First-principles data

| compound | symmetry | case | lab value | functional | remark | result |
|---|---|---|---|---|---|---|
| LiAlSe₂ (lithium aluminum selenide) | I4̄2d | (110) slab, t_film = 4.1 Å | - | DFT-HSE06 | - | surface energy per unit area 0.26 J/m² |
| SnSSe | P6₃mc | neutral Se interstitial, relative to the pure elements, supercell of 24 atoms | - | PET-MAD-S 1.6+D3(BJ) (machine-learned potential) | - | defect formation enthalpy ΔHf 1.50 eV |
| K2NiF4-type C2S | - | Pd incorporated on the Ca sublattice, 25% Pd substitution | - | DFT-HSE06 | - | calculated largest energy gap near the Fermi level 3.248 eV; calculated HOMO-LUMO energy gap ΔEHL 3.248 eV |
| ZrCaLi₂As₄ | P4mm | Mg incorporated on the Li sublattice, 25% Mg substitution | - | optB88-vdW | - | D(E) averaged from about 0.4 eV below to about 0.4 eV above EF 0.252 states/eV per atom |
| NiZr₂P₂ | P6₃/mmc | (101̄0) slab, t_film = 6.5 Å | - | DFT-HSE06 | - | calculated electronic band gap 0.00 eV |
| InNiCoSb | Pmma | - | - | DFT-r2SCAN | - | D(E) averaged from about 0.4 eV below to about 0.4 eV above EF 0.541 states/eV per atom; spin polarisation near the Fermi level -19.10 %; largest single-site spin moment (m_max) 1.310 μ_B |
| HgCd₂Se₂Te | Imm2 | - | - | PET-OMAD-S (machine-learned potential) | - | compression modulus 47 GPa |
| marcasite-type ruthenium diphosphide | Pnnm | - | volume 14.42 Å³/atom (diffraction) | OFR2 | - | cell volume per atom 14.5 Å3/atom |
| NbNi2Si2 | I4/mmm | - | - | TM | - | D(E) averaged from about 0.4 eV below to about 0.4 eV above EF 0.569 states/eV per atom |
| HfBaAs₂ | R3̄m | (112̄0) slab, t_film = 10.0 Å | - | mBEEF | doubtful: it includes the strain energy of another functional's geometry | surface energy per unit area 0.73 J/m² |
| GeI2 | P63mc | sheet, 1 layer | - | MS0 | - | me* 0.25 m0 |
| Sc₅As₄S | I4/m | (110) slab, t_film = 12.0 Å | - | DFT (LDA) | - | D(E) averaged from about 0.2 eV below to about 0.2 eV above EF 0.230 states/eV per atom |
| SbBrCl₃ | P1 | I incorporated on the Br sublattice (site 1 of 2), 1/6 substitution | - | DFT (LDA) | - | calculated largest energy gap near the Fermi level 1.817 eV; calculated HOMO-LUMO energy gap ΔEHL 0.940 eV |
| Ba3Ga2Ge2 | Immm | (010) surface, 10.0 Å film | - | DFT-HSE06 | - | E_vac − EF 2.83 eV |
| NiPt₉Ta₂ | P4/mmm | neutral Pt-on-Ta antisite, relative to the pure elements, supercell of 24 atoms | - | SevenNet-0 (machine-learned potential) | - | defect formation enthalpy ΔHf 2.54 eV |
| CuCo₂Si₂ | P4/mbm | Au incorporated on the Co sublattice, 1/12 substitution | - | DFT-HSE06 | - | D(E) averaged from about 0.4 eV below to about 0.4 eV above EF 0.203 states/eV per atom |
| PtSSe | - | Sb incorporated on the Se sublattice (site 2 of 3) in a sheet, 1/9 substitution | - | DFT-PBEsol | - | ΔE_sub 1.08 eV |
| Pd10SeS | P-1 | - | - | MS-B86bl | - | enthalpy of formation -0.04 eV per atom |
| La5ZnPb3 | P63/mcm | - | - | DFT-r2SCAN | - | D(E) averaged from about 0.4 eV below to about 0.4 eV above EF 1.021 states/eV per atom; arithmetic mean of the Voigt and Reuss shear moduli 20.87 GPa; isotropic Young's modulus in the Voigt–Reuss–Hill (VRH) scheme 54.77 GPa; elastic stiffness constant C11 89.24 GPa; elastic stiffness constant C12 49.84 GPa; elastic stiffness constant C13 30.43 GPa |
| ordered Rb₀.₂Na₀.₈I | C2/m | - | - | r2SCAN+D3(BJ)-ATM | - | me* 0.30 m0 |
| Ru₃FeBe₄Si₄ | Imm2 | - | - | SevenNet-0 (machine-learned potential) | - | compression modulus 177 GPa |
| Fe₈Sc₃Mg | R3m | neutral vacant Sc site (next to 12 Fe and 4 Sc), 36 atoms per supercell | - | DFT-r2SCAN | - | average outward movement of the atoms coordinating the defect site 0.002 Å; max. displacement of host atoms 0.154 Å |
| KGdS2 | R-3m | (11-20) surface, 6.1 Å film | - | DFT-PBEsol | - | largest single-site spin moment (m_max) 6.924 μ_B |
| CoRuY₂ | Fm3̄m | (110) slab, t_film = 14.1 Å | - | HSE12s | doubtful: the cells may be in different spin or electronic states, so their differences needn't come from the stated change | D(E) averaged from about 0.2 eV below to about 0.2 eV above EF 0.534 states/eV per atom |
| Sc6P3As2Sb | C2/m | neutral P vacancy (site 2 of 2), 36-atom cell | - | DFT-HSE06 | - | D(E) averaged from about 0.4 eV below to about 0.4 eV above EF 0.158 states/eV per atom |
| Mo₂WNbC₂ | P2₁ | neutral vacant Mo site (site 1 of 2), relative to the pure elements, supercell of 24 atoms | - | MACE-MPA-0 (machine-learned potential) | - | defect formation enthalpy ΔHf 2.97 eV |
| Bi₂La₃S | P3̄m1 | - | - | DFT-HSE06 | doubtful: it includes the strain energy of another functional's geometry | enthalpy of formation -1.61 eV per atom |
| InCu₂Pd₈ | C2/m | (001) slab, t_film = 11.8 Å | - | DFT-r2SCAN | - | D(E) averaged from about 0.2 eV below to about 0.2 eV above EF 0.824 states/eV per atom |
| CuSiO₃ (copper metasilicate) | Pmma | - | - | DFT (LDA) | not the ground state | calculated HOMO-LUMO energy gap ΔEHL 0.096 eV |
| SrSiAs₂O₈ | C2/m | - | - | SevenNet-l3i5+D3(BJ) (machine-learned potential) | - | enthalpy of formation -1.99 eV per atom |
| CaNi4Si6 | I-42m | (001) surface, 12.6 Å film | - | DFT-HSE06 | doubtful: it includes the strain energy of another functional's geometry | surface energy per unit area 1.12 J/m² |
| Mo₃Ta₂ | R3̄m | (0001) slab, t_film = 18.5 Å | - | r2SCAN+SOC | - | E_vac − EF 3.80 eV |